r²SCAN+rVV10 predicts that LaMgGa4 (P6/mmm) has a volume per atom of 20.2 Å3/atom.
r2SCAN predicts that Fe7Ge (I4/mmm) has a volume per atom of 12.1 Å3/atom.
Experiment gives Cu2S (P43212) a volume of 15.02 Å³/atom (diffraction). HSE06 predicts that tetragonal Cu2S has a volume per atom of 15.1 Å3/atom.
r²SCAN+U+rVV10 gives MoBr2Cl (Pmmn) a volume per atom of 28.6 Å3/atom.
r²SCAN+U gives V2GaAgO7 (P-1) a volume per atom of 12.6 Å3/atom.
r²SCAN+rVV10 gives Bi3Rb2 (Immm) a volume per atom of 41.0 Å3/atom.
r2SCAN gives Ti2HfO6 (P42/mnm) a volume per atom of 11.1 Å3/atom.
r²SCAN+U gives MnCa5O6 (C2/m) a volume per atom of 13.3 Å3/atom.
r²SCAN+rVV10 gives HgNi6La12 (Im-3) a volume per atom of 27.1 Å3/atom.
r²SCAN+rVV10 gives AuZr2Sb3 (P-4m2) a volume per atom of 25.6 Å3/atom.
HSEsol gives In4Zn7BiAg4Te16 (I-4) a volume per atom of 31.4 Å3/atom.
r2SCAN gives RuIn3 (P42/mnm) a volume per atom of 22.5 Å3/atom.